Simulation summary

We ran r2SCAN on PbCdSSe (space group P3m1) (+0.5% uniaxial strain parallel to [11-20]) and found that its hole conductivity effective mass (directional harmonic mean) is 0.534 mₑ, its strain energy per atom is 0.088 meV per atom and its σ (uniaxial, tension positive) is 0.270 GPa.

When SrSeS (space group Cc) is calculated with PBE+D3(BJ), the theoretical E_gap is 0.80 eV.

When AlIn3O6 (space group R3) is calculated with MACE-MPA-0 (machine-learned potential), the B0 is 165 GPa.

When Ba3ZrTi2O9 (space group Amm2) is calculated with r2SCAN, the me* is 0.77 mₑ.

We ran PBEsol on NaLi2 (space group Fd-3m) (at 2.5 GPa) and found that its mean density of states in a window of roughly ±0.2 eV centred on EF is 0.467 states/eV per atom.

When Co3Si (space group P6_3/mmc) (without spin polarization) is calculated with PBEsol, the a is 4.886 Å, the cell parameter along the c axis is 3.903 Å, the ρ is 8.433 g/cc and the mean nearest-neighbour distance is 2.407 Å. In experiments on Co3Si (P63/mmc), a = 4.98, c = 4.07 Å (powder).

When Nb3TiS8 (space group C2/m) is calculated with SevenNet-l3i5 (machine-learned potential), the formation energy per atom is -0.93 eV/atom.

When Sc2Al2C2Si (space group R3m) is calculated with SevenNet-0 (machine-learned potential), the isotropic shear modulus μ (Hill approximation) is 17.01 GPa, the Hill Young's modulus EH is 48.52 GPa, the single-crystal elastic constant C11 is 122.6 GPa, the single-crystal elastic constant C12 is 112.0 GPa, the single-crystal elastic constant C13 is 76.79 GPa and the single-crystal elastic constant C33 is 226.8 GPa.